Simulation summary

1. GeMnS₂ (C2/m), -1.5% (001) biaxial strain: HSE06 computed band gap 1.11 eV
2. Mg4ZrSnO8 (P2/m), +1.5% biaxial strain in the (001) plane: PBEsol computed band gap 3.33 eV
3. LaNbO4 (Pmc21): HSE06 computed band gap 4.15 eV [lab value: LaNbO4 (C2/c): optical gap = 4.35 eV (from a fit that allows for excitons, at an unstated temperature, by diffuse reflectance, on a powder)]
4. KLaTi2O6 (P4/mmm), +1.2% biaxial strain in the (001) plane: HSE06 computed band gap 3.24 eV
5. FeNa₄O₃ (Cc), +2% uniaxial strain parallel to [001]: HSE06 computed band gap 1.85 eV
6. YCd3 (Fm-3m), at 1 GPa: r2SCAN computed band gap 0.00 eV
7. O₄SnTi (P3̄m1), same cell size and shape as GeTiO₄: HSE03 computed band gap 5.21 eV
8. GeBi2Sb2Te7 (P-3m1), +1.5% biaxial strain in the (0001) plane, other dimensions held: HSE06@PBE (remark: doubtful: the step to a band edge, which was taken from another method's bands, may not hold here) computed band gap 0.44 eV